Computed values

Task: estimate the HSE06 result for Ba₂OSe (P4/nmm, No. 129).
Answer: theoretical smallest valence-to-conduction band gap at the same k-point 3.105 eV

Q: What does ωB97X give for KYbBr₃ (Pm-3m, No. 221) (+0.75% equibiaxial strain in (111)) (remark: 4f levels left out)?
A: The theoretical smallest valence-to-conduction band gap at the same k-point is 9.589 eV, the energy difference ΔE with respect to the unstrained lattice is 0.403 meV/atom and the ⟨σ∥⟩ (tension positive) is 0.237 GPa.

Task: estimate the HSE06+D3 result for Hf₂TiS₄Se₂ (P3m1, No. 156).
Answer: theoretical smallest valence-to-conduction band gap at the same k-point 0.749 eV

Q: What does TPSSh give for In₂SbAsS₆Se₂ (P1, No. 1)?
A: The theoretical smallest valence-to-conduction band gap at the same k-point is 2.728 eV.

Q: What does rev-vdW-DF2 give for In₂O₂ClBr (Pmm2, No. 25) (in the unit cell of Tl₂O₂ClBr)?
A: The theoretical smallest valence-to-conduction band gap at the same k-point is 1.898 eV.

Q: What does HSE06+D3 give for GeHF3 (P63) (at 8 GPa)?
A: The theoretical smallest valence-to-conduction band gap at the same k-point is 8.891 eV and the directionally averaged hole effective mass (harmonic mean) is 2.199 m_0.

Q: What does HSE06 give for GeC (germanium carbide) (P3m1, No. 156) (external pressure of 6 GPa)?
A: The theoretical smallest valence-to-conduction band gap at the same k-point is 4.375 eV.

Q: What does PBEsol give for Ba₃Sc₂Bi₄ (C2/m, No. 12) (+0.75% equibiaxial strain in (100))?
A: The theoretical smallest valence-to-conduction band gap at the same k-point is 0.334 eV.

Q: What does HSE06 give for Li3NbO4 (I-43m)?
A: The theoretical smallest valence-to-conduction band gap at the same k-point is 5.653 eV and the median optical transition energy is 10.53 eV.

Q: What does evGW@r²SCAN give for La₄Ti₃O₁₂ (R-3, No. 148) (+1.6% equibiaxial strain in (0001))?
A: The theoretical smallest valence-to-conduction band gap at the same k-point is 5.479 eV.
When unstrained La4Ti3O12 (R-3) is measured, the band gap is 3.95 eV (powder, diffuse reflectance onset).

Q: What does GW (G₀W₀@PBEsol) give for Ag₂HgSiS₄ (Pmn2₁, No. 31) ((001) plane strained biaxially by -4.5%, remaining dimensions unchanged)?
A: The theoretical smallest valence-to-conduction band gap at the same k-point is 1.497 eV and the median optical transition energy is 6.304 eV.

Task: estimate the HSE06 result for Lu₂ScNbO₇ (Cmcm, No. 63).
Answer: theoretical smallest valence-to-conduction band gap at the same k-point 4.315 eV